GaInSeTe (Cm) by PBE+D3(BJ) => computed energy gap 0.15 eV
BiSb3Se2Te4 (Imm2), at 0.5 gigapascals by TPSS => computed energy gap 0.00 eV
titanium orthosilicate (P2) by PBEsol0 => computed energy gap 6.33 eV
Sc2LaS4I (P4/mmm) by HSE06 => computed energy gap 1.52 eV
TaNbW2Se8 (P-6m2) by vdW-DF-C09 => computed energy gap 0.00 eV
AgYO2 (P63/mmc), -1.5% biaxial strain in the (11-20) plane, other dimensions held by PBE => computed energy gap 2.72 eV
Pd3Ir (P-6m2), at 6 gigapascals by LDA => computed energy gap 0.00 eV
NaInO2 (R-3m) by LAK => computed energy gap 2.66 eV; vs measured: band gap 3.9 eV (powder)
WMoTe4 (P-6m2) by GW (G0W0@LDA) => computed energy gap 1.10 eV
TiAl2Ba3O8 (Cm), ε_biax = -1% in the (001) plane by WC => computed energy gap 2.24 eV
TiNbSiGe (Pmm2), +2% biaxial strain in the (001) plane by r2SCAN => computed energy gap 0.00 eV
ZnMgBa4As4 (I222), ε_biax = -0.75% in the (001) plane by PBE+D4 => computed energy gap 0.71 eV
BaPbSr2Hf4O12 (I4/mmm), at 10 GPa by PBE0@PBE => computed energy gap 5.83 eV
Zn3Ge2 (P4/mbm), at 8 GPa by rSCAN => computed energy gap 0.00 eV
OsNbO4 (Cmmm), ε_[100] = -1%, uniaxial by r2SCAN => computed energy gap 0.00 eV
indium orthoniobate (Cmmm) by mBJ => computed energy gap 3.13 eV
Tl3SbCl6 (Fm-3m), at 6 gigapascals by WC => computed energy gap 0.00 eV
fluorite MgF2 (Fm-3m), -3% uniaxial strain along [110] by PBEsol => computed energy gap 6.26 eV; vs measured: unstrained MgF2 (P42/mnm): band gap 12.4 eV (reflectance)
YHg (Pm-3m), on the lattice of CaHg by r2SCAN => computed energy gap 0.00 eV
BaSrSi4 (P2/m) by rSCAN => computed energy gap 0.00 eV
Ti2ZrHfO8 (Pm), ε_[010] = +3%, uniaxial by GLLB-SC => computed energy gap 4.97 eV
IrGe (Pnma), -0.5% biaxial strain in the (001) plane by PBEsol => computed energy gap 0.00 eV; vs measured: unstrained IrGe (B13, MnP type, Pnma): band gap 0 eV (a metal, no gap)
NbTaLi2O6 (R3) by HSE06@PBE => computed energy gap 5.47 eV
Nb3HfSi4 (Pm), ε_[100] = +1.2%, uniaxial by LDA => computed energy gap 0.00 eV